DFT results

zinc blende Si0.5Sn0.5 by GW (G0W0 from PBE) => computed minimum direct band gap 1.252 eV
CoNi2GeSi2 (space group Pm) by vdW-DF-cx => cell volume per atom 11.9 Å^3/atom
ordered In0.25Ga0.25Al0.5Sb (space group P3m1), -1% equibiaxial strain in (0001) by PET-MAD-S 1.6 (machine-learned potential) (remark: without LO-TO splitting) => highest-frequency Γ mode without LO–TO splitting 325 cm⁻¹
Pb2ZrTiO6 (space group P4/mmm) by DFT-PBE => cell volume per atom 13.6 Å^3/atom
Cu6InAuS4 (space group R-3) by DFT-PBE (remark: doubtful) => density of states within about 0.4 eV of the Fermi energy 0.191 states/eV per atom
CaLuNH2 (space group P-6m2) by PBE+D3(BJ) => cell volume per atom 19.9 Å^3/atom
Sc2O2Se (space group I-4m2) by DFT (LDA) => volumetric mass density 4.331 g cm⁻³, mean nearest-neighbour (NN) spacing 2.122 Å, unit-cell edge length a 3.710 Å, c-axis length 11.19 Å, average distance from the O site to its 3 nearest neighbors 2.012 Å
PtGeSb2Te5 (space group P3m1), -0.75% biaxial strain in the (0001) plane by rev-vdW-DF2 => density of states within about 0.2 eV of the Fermi energy 0.593 states/eV per atom, strain-induced change in total energy 0.591 meV/atom, average of the two in-plane principal stresses (tension taken as positive) -0.488 GPa
Ta5TiC6 (space group C2/m), +3% (001) biaxial strain, out-of-plane dimension fixed by DFT-r2SCAN => mean nearest-neighbour (NN) spacing 2.257 Å, minimum first-shell distance around Ti 2.260 Å, longest Ti bond length in the first coordination shell 2.267 Å
Bi2RuFeO6 (space group R3) by DFT-r2SCAN => density of states within about 0.2 eV of the Fermi energy 0.593 states/eV per atom, spin polarisation of the electronic states near the Fermi level 8.61 %, highest spin magnetic moment among all atomic sites 3.933 μ_B
NaHgP (space group P63mc) by r2SCAN+D3(BJ) (remark: without LO-TO splitting) => highest-frequency Γ mode without LO–TO splitting 233 cm⁻¹
ScGe2InTe5 (space group P3m1) by rev-vdW-DF2 (remark: doubtful) => density of states within about 0.2 eV of the Fermi energy 0.152 states/eV per atom
wurtzite cadmium(II) telluride by revPBE => softest optical mode frequency at q = 0 (negative if unstable) 29.13 cm⁻¹
RbP2BiSe6 (space group P21) by PBE+D4 => heat of formation -0.36 eV/atom
In3As2Sb (space group P3m1) by DFT-PBEsol (remark: doubtful: the k-mesh, or the interpolation on it, may be too coarse) => longitudinal sound velocity vl (polycrystalline) 3.726 km/s, transverse elastic wave velocity in the polycrystal 1.931 km/s, θD from the mean sound velocity 206.3 K
BaPdZnAs2 (space group C2/m), +2.4% equibiaxial strain in (001) by PET-OMAD-S (machine-learned potential) => cell volume per atom 22.2 Å^3/atom
BiSb5Te6 (space group P3m1) by PBE+D3(BJ) => cell volume per atom 31.5 Å^3/atom
PdNiSi2 (space group Pmm2), -0.75% uniaxial strain along [001] by DFT-PBE (remark: doubtful) => density of states within about 0.4 eV of the Fermi energy 0.291 states/eV per atom, strain-induced change in total energy 0.477 meV/atom, uniaxial tensile stress (negative in compression) -1.736 GPa
Na2V3S6Te (space group P-62m) by rSCAN (remark: doubtful: the average over energy may be far from the value at the Fermi level itself, and can even change the other way) => density of states within about 0.4 eV of the Fermi energy 0.419 states/eV per atom
TaNbO5 (space group Pmm2), -1% equibiaxial strain in (001) by DFT-PBE => electron effective mass 0.59 mₑ
ordered InP0.5As0.25Sb0.25 (space group P-4m2), 2 GPa by DFT-PBEsol => cell volume per atom 27.4 Å^3/atom
CrZr4NbN6 (space group P-3m1) by optB86b-vdW => density of states within about 0.4 eV of the Fermi energy 0.344 states/eV per atom, spin polarisation of the electronic states near the Fermi level -7.37 %, highest spin magnetic moment among all atomic sites 1.998 μ_B
MgZnSi2O6 (space group Cm) by DFT-PBEsol (remark: doubtful) => directional harmonic mean hole mass ⟨1/mh*⟩⁻¹ 1.959 mₑ
InGa2Al3N6 (space group P3m1), -2.4% equibiaxial strain in (10-10) by PET-OMat-S+D3(BJ) (machine-learned potential) => strain-induced change in total energy 15.50 meV/atom, average of the two in-plane principal stresses (tension taken as positive) -9.105 GPa
Co2IrSi6 (space group Immm) by MACE-MPA-0 (machine-learned potential) => heat of formation -0.48 eV/atom
LaMnSi2 (space group Cmcm) by SevenNet-l3i5 (machine-learned potential) => cell volume per atom 18.6 Å^3/atom; vs measured: volume = 18.86 Å³/atom (293 K, diffraction)
ordered PbS0.5Se0.25Te0.25 (space group P2/m) by DFT-PBE => unit-cell edge length a 7.594 Å, cell parameter along the b axis 4.385 Å, c-axis length 7.598 Å, volumetric mass density 7.653 g cm⁻³, mean nearest-neighbour (NN) spacing 3.050 Å, interaxial angle β in the conventional cell 109.5 degrees
TiTaNi2Si4 (space group P2/m) by DFT-r2SCAN (remark: doubtful: it includes the strain energy of another functional's geometry) => heat of formation -0.40 eV/atom
ordered Sc0.25Ga0.5Al0.25N (space group Cm) by DFT (LDA) => electron effective mass 0.25 mₑ
Li5PH2 (space group P4/mmm) by PBE+D3 => heat of formation -0.48 eV/atom
LaYAl2O6 (space group P4/mmm), +1.5% biaxial strain in the (001) plane by DFT-PBE => computed minimum direct band gap 3.222 eV
ferroelectric sodium nitrite, -2.4% equibiaxial strain in (100) by DFT-PBEsol => longest O bond length in the first coordination shell 1.266 Å, relative change in the (100) interplanar spacing 2.639 %